Computed values

When tetragonal NiO (No. 131) is calculated with PBEsol, the mean atomic volume is 9.6 Å^3/atom. As measured, NiO (Fm-3m) has a volume of 9.12 Å³/atom (diffraction). We ran rev-vdW-DF2 on trigonal Lu<sub>2</sub>MnGeTe<sub>5</sub> (No. 156) (at the lattice parameters of Sc<sub>2</sub>MnGeTe<sub>5</sub>) and found that its average distance from each atom to its closest neighbor is 2.894 Å and its average distance from the Lu site to its 6 nearest neighbors is 2.996 Å. We ran RPBE on monoclinic SnSiO<sub>4</sub> (No. 5) and found that its theoretical band-gap energy is 3.17 eV. We ran PBE on tetragonal La<sub>2</sub>CrO<sub>6</sub> (No. 121) (biaxially strained by -1.5% in the (001) plane, cell otherwise fixed) (remark: doubtful) and found that its electron effective mass m* is 1.46 mₑ. When rhombohedral BaTiO<sub>3</sub> (No. 160) is calculated with GW (G0W0@LDA), the theoretical lowest direct band-gap energy E<sub>dir</sub> is 4.782 eV. Measurements on BaTiO3 (P4mm) find a smallest direct gap of 3.05 eV (298 K, optical absorption). We ran GFN1-xTB (tight binding) on Pt (ε<sub>biax</sub> = +1.2% in the (111) plane) and found that its strain energy is -2.960 meV per atom and its direction-averaged in-plane stress σ<sub>ip</sub> (positive for tension) is -0.878 GPa. When tetragonal WMoO<sub>6</sub> (No. 103) (ε<sub>biax</sub> = -1% in the (100) plane) is calculated with PBE, the strain energy is 1.076 meV per atom and the direction-averaged in-plane stress σ<sub>ip</sub> (positive for tension) is -1.339 GPa. We ran GFN1-xTB (tight binding) on NaCl-type GaAs and found that its bulk elastic modulus is 68 GPa. In the lab, GaAs (F-43m) shows a bulk modulus of 76 GPa (polycrystal, 298 K). We ran MACE-MPA-0 (machine-learned potential) on cubic CdZnGa<sub>4</sub>O<sub>8</sub> (No. 216) and found that its isotropic aggregate V<sub>P</sub> is 6.245 km s⁻¹, its aggregate shear-wave velocity V<sub>S</sub> is 3.139 km s⁻¹ and its θ<sub>D</sub> from the mean sound velocity is 466.3 K. When tetragonal Ga<sub>2</sub>AlPAs<sub>2</sub> (No. 119) is calculated with r2SCAN (remark: doubtful), the electron effective mass m* is 0.17 mₑ. When orthorhombic SnGeSSe (No. 26) (ε<sub>biax</sub> = +2% in the (001) plane) is calculated with PW91, the direction-averaged hole mass m<sub>h</sub> (harmonic mean) is 0.349 mₑ. When orthorhombic Nb<sub>5</sub>C<sub>2</sub>N<sub>3</sub> (No. 71) is calculated with PET-OMAD-S (machine-learned potential) (remark: without LO-TO splitting), the top zone-centre optical mode is 666 1/cm. We ran PBEsol on rhombohedral Sr<sub>4</sub>PtO<sub>6</sub> (No. 167) (uniaxial ε_[1-100] = +2%, ε<sub>⊥</sub> = 0) and found that its average distance from each atom to its closest neighbor is 2.244 Å, its minimum first-shell coordination distance d<sub>min</sub> of Sr is 2.454 Å and its longest Sr–neighbour distance in the first coordination sphere is 2.819 Å. We ran PET-MAD-S 1.6 (machine-learned potential) on TaTi4C5 (I4/mmm) (+0.8% biaxial strain in the (100) plane) and found that its strain energy is 2.161 meV per atom and its direction-averaged in-plane stress σ<sub>ip</sub> (positive for tension) is 4.137 GPa. When CdI2-type HfSe<sub>2</sub> (ε<sub>biax</sub> = +3% in the (0001) plane) is calculated with PET-OMat-S+D3(BJ) (machine-learned potential) (remark: without LO-TO splitting), the top zone-centre optical mode is 204 1/cm. We ran rSCAN on a two-dimensional (2D) nanosheet of Ga<sub>2</sub>Se<sub>2</sub>Te (at the lattice parameters of Sb<sub>2</sub>Se<sub>2</sub>Te) (remark: doubtful) and found that its WF is 6.22 eV.